Simulation summary

HISS run on cubic perovskite strontium ferrate(IV), +4.5% axial strain in the [001] direction finished: calculated Eg = 0.00 eV [experiment: SrFeO3 (Pm-3m): band gap 0.0 eV (film, ellipsometry)]
r2SCAN run on monoclinic Ba4Y3LuO10 (Cm) finished: cell length a = 8.931 angstrom, unit-cell parameter b = 16.61 angstrom, unit-cell parameter c = 6.218 angstrom, ρ = 5.772 g/cm^3, average distance from each atom to its closest neighbor = 2.266 angstrom, lattice parameter β (conventional cell) = 134.1 deg
r2SCAN+D3(BJ) run on La3HF2Cl6 (Cm) finished: E_f = -2.98 eV atom⁻¹
evGW@r2SCAN run on Cs3Rb2AuSb2 (R-3m) finished: calculated Eg = 2.22 eV
PBEsol run on cubic CdRhPdZn (F-43m), at the lattice parameters of MgRhPdZn finished: average DOS within approximately ±0.2 eV of the Fermi level = 0.218 states/eV per atom, ⟨vF⟩ = 8.017 10⁵ m/s
r2SCAN run on tetragonal V2Sn (I4/mmm), external pressure of 9 GPa finished: volume change = -4.931 %
SevenNet-l3i5 (machine-learned potential) run on In2Ga2AsP2Sb (P2), at 0.5 GPa (remark: without LO-TO splitting) finished: top zone-centre optical mode = 314 cm⁻¹
PBEsol+SOC run on cubic Mn2RuSn (F-43m) finished: calculated Eg = 0.00 eV
PET-MAD-S 1.6 (machine-learned potential) run on orthorhombic Na5LiTePo2 (Imm2) finished: Voigt–Reuss–Hill shear modulus = 10.32 GPa, polycrystalline Young's modulus (Hill) = 26.09 GPa, max. Γ phonon freq. (computed cell) = 237.2 cm⁻¹, ΔE_mix vs. Immm Na6TePo2 and Immm Li6TePo2 = 14.76 meV/atom, νH = 0.264, polycrystalline longitudinal sound velocity = 2.891 km/s
r2SCAN run on rhombohedral YScIn2N4 (R-3m) finished: calculated Eg = 2.37 eV
r2SCAN run on SrHfF6 (R-3m) finished: conduction-band effective mass = 0.79 m₀
r2SCAN+rVV10 run on rhombohedral NaMnCl3 (sodium manganese trichloride) (R-3), +3% isotropic strain within the (11-20) plane finished: magnetic moment = 1.00 μ_B/atom